Simulation summary

When a CoNiB$_{2}$(010) slab (No. 38) (8.8 Å thick film) is calculated with DFT (LDA) (remark: doubtful: it includes the strain energy of another functional's geometry), the surface energy is 3.3 J/m2.
We ran DFT-PBEsol on ordered Ga$_{0.2}$Al$_{0.8}$P$_{0.6}$As$_{0.4}$ (No. 160) (remark: without LO-TO splitting) and found that its highest zone-center phonon frequency is 451 cm-1.
When HfCoNiSi$_{2}$ (No. 129) is calculated with DFT (r2SCAN), the formation energy is -0.7 eV/atom.
We ran DFT (r2SCAN) on a SnGe$_{2}$O$_{6}$(001) slab (No. 15) (10.6 Å thick film) and found that its calculated smallest direct gap is 1.928 eV.
When a sheet of Ge2BiSb3Te8 (Pm) (2 layers) is calculated with rSCAN (remark: doubtful), the ionization energy is 5.3 eV.
We ran LAK on MgAg$_{3}$ (No. 139) and found that its density of states within about 0.4 eV of the Fermi level is 0.260 states/eV per atom.
When a MgO(110) slab (No. 216) (4.9 Å thick film) is calculated with AM05, the electron affinity is 2.3 eV. Experimentally, MgO (Fm-3m) has an electron affinity of 0.85 eV.
When Ge incorporated on the Ga sublattice (site 2 of 8) in ordered GaTe$_{0.25}$Se$_{0.375}$S$_{0.375}$ (No. 156) (substituted fraction x = 1/24) is calculated with PBEsol0, the largest spin moment on one atom is 0.112 μB.
We ran DFT (LDA) on the (11-20) surface of GeC (R-3m) (9.8 Å film) (remark: doubtful: it includes the strain energy of another functional's geometry) and found that its surface energy is 1.9 J/m2.
We ran TPSS on CdS (No. 186) (remark: doubtful: it includes the strain energy of another functional's geometry) and found that its formation energy is -0.6 eV/atom. As measured, CdS (hexagonal, P63mc) has a formation enthalpy of -161.9 kJ/mol.
We ran DFT (LDA) on a neutral Ge-site vacancy (site 4 of 5) in ordered Ge$_{0.3125}$Si$_{0.6875}$ (No. 6) (32-atom supercell, Ge-rich conditions) (remark: doubtful: it includes the strain energy of another functional's geometry) and found that its formation energy is 2.6 eV.
When the (10-10) surface of Ti3CN2 (P-3m1) (7.9 Å film) is calculated with DFT-PBEsol (remark: doubtful: it includes the strain energy of another functional's geometry), the surface energy is 3.3 J/m2.
When Hg substituting for Ga in InGaZnO4 (R3m) (1 in 4) is calculated with r²SCAN+rVV10, the net spin moment of the cell is 0.997 μB and the largest spin moment on one atom is 0.241 μB.
We ran DFT-PBEsol on a neutral H interstitial in PtCoO2 (R-3m) (28-atom cell) (remark: doubtful: the average over energy may be far from the value at the Fermi level itself, and can even change the other way) and found that its density of states within about 0.4 eV of the Fermi level is 0.250 states/eV per atom.
When an atomically thin sheet of WTe$_{2}$ (No. 31) (2L) is calculated with vdW-DF2, the work function is 4.6 eV. In the lab, WTe2 (Pmn21) shows a work function of 4.9 eV ((001) face, laser ARPES).
We ran HSE06@PBE on the (110) surface of 3C-SiC (F-43m) (9.3 Å film, hydrogen-capped) and found that its calculated smallest direct gap is 2.973 eV. In the lab, bulk SiC (3C, F-43m) shows a smallest direct gap of 6.0 eV (298 K).